Calculations on a Si atom occupying a Sn lattice site in SnIr (space group P-3m1, #164) (1/18 substitution) with r2SCAN yield a lattice parameter a of 3.948 Å, a lattice constant c of 5.650 Å, an average nearest-neighbor distance at the 6-coordinate dopant site of 2.426 Å and an atomic volume change ΔΩ/Ω0 of -1.784 %.

With PBEsol, we obtain for the (010) facet of VTaGe (space group Pnma, #62) (5.1 Å slab) a theoretical energy band gap of 0.00 eV.

As measured, Ti2Se (Pnnm) has a volume of 16.46 Å³/atom (diffraction). With r2SCAN, we obtain for Ti2Se (space group C2/m) a cell volume per atom of 18.2 Å³/atom.

With r2SCAN, we obtain for the (100) facet of Zn5SSe2Te2 (space group I-4m2, #119) (6.1 Å slab) a surface energy of 0.40 J m⁻².

With r2SCAN, we obtain for neutral antisite Ga on the Pt sublattice in Ga3PtBa (space group I4mm, #107) (25-atom supercell) a D(E) averaged from about 0.4 eV below to about 0.4 eV above EF of 0.437 states/eV per atom.

With PBEsol, we obtain for a neutral Pt vacancy (site 2 of 2) in MgScPt4Si2 (space group Amm2) (24-atom cell, from the pure elements) a formation enthalpy of 2.17 eV.

With r2SCAN, we obtain for W3Nb2Ta (space group P4/mmm, #123) a cell volume per atom of 16.8 Å³/atom.

With r2SCAN, we obtain for the (001) facet of K2NiF4-type AgCs2F4 (space group I4/mmm, #139) (14.4 Å slab) a D(E) averaged from about 0.2 eV below to about 0.2 eV above EF of 0.460 states/eV per atom.

Calculations on Sn2Ca6NF (space group Fm-3m, #225) with BEEF-vdW yield a cell volume per atom of 24.3 Å³/atom.

Calculations on AuPt (space group R-3m, #166) with PBEsol yield a D(E) averaged from about 0.4 eV below to about 0.4 eV above EF of 0.667 states/eV per atom.

Calculations on a Si atom occupying a Ge lattice site (12-fold site) in LaGe3 (space group R-3m, #166) (with 2.78% silicon) with r2SCAN (remark: doubtful: the k-mesh, or the interpolation on it, may be too coarse) yield a lattice parameter a of 6.436 Å and a lattice constant c of 21.97 Å.

With r2SCAN+D3(BJ), we obtain for Sn4HfS9Se (space group Cm, #8) a cell volume per atom of 23.3 Å³/atom.

With PBEsol, we obtain for a neutral Pb interstitial in Pb2Pd3Se2 (space group R-3m, #166) (supercell size: 28 atoms, reference: pure elements) a formation enthalpy of 1.97 eV.

Calculations on ordered TlBr0.8I0.2 (space group C2/m, #12) with HSE06 yield a cell volume per atom of 39.7 Å³/atom.

With PBEsol, we obtain for the (110) facet of GaInZrSc (space group P4mm, #99) (6.5 Å slab) an electron work function of 3.76 eV.

With SCAN, we obtain for a neutral Sn vacancy (site 2 of 2) in SnCdSe2 (space group P-1, #2) (24-atom supercell) a theoretical electronic gap between occupied and empty levels of 0.000 eV.

Calculations on a neutral Rh vacancy in Rh4Ru (space group C2/m, #12) (30-atom supercell) with r2SCAN+rVV10 yield a D(E) averaged from about 0.4 eV below to about 0.4 eV above EF of 1.184 states/eV per atom.

Calculations on In7N3P3As (space group Cm, #8) with optB88-vdW yield a D(E) averaged from about 0.4 eV below to about 0.4 eV above EF of 0.045 states/eV per atom.

Calculations on a neutral P vacancy in HfLaP2 (space group R-3m, #166) (28-atom supercell) with r2SCAN yield an average outward displacement of the defect's nearest neighbors of 0.090 Å and a maximum host-atom displacement of 0.149 Å.

With r2SCAN+D3(BJ), we obtain for the (100) facet of ReCs2FBr5 (space group I4mm, #107) (14.9 Å slab) (remark: not the ground state) a surface energy of 0.18 J m⁻².

With SOGGA, we obtain for the (001) surface of RuP3 (space group P-1) (10.9 Å film) a theoretical energy band gap of 0.00 eV.

Calculations on Rb5KBr6 (space group Cm, #8) with LDA yield a cell volume per atom of 36.5 Å³/atom.

Calculations on Zr4CN3 (space group P4/mmm, #123) with r2SCAN yield a heat of formation of -1.75 eV/atom.

With PET-OMat-S (machine-learned potential), we obtain for CdPb3S2Se2 (space group R-3m, #166) a cell volume per atom of 26.8 Å³/atom.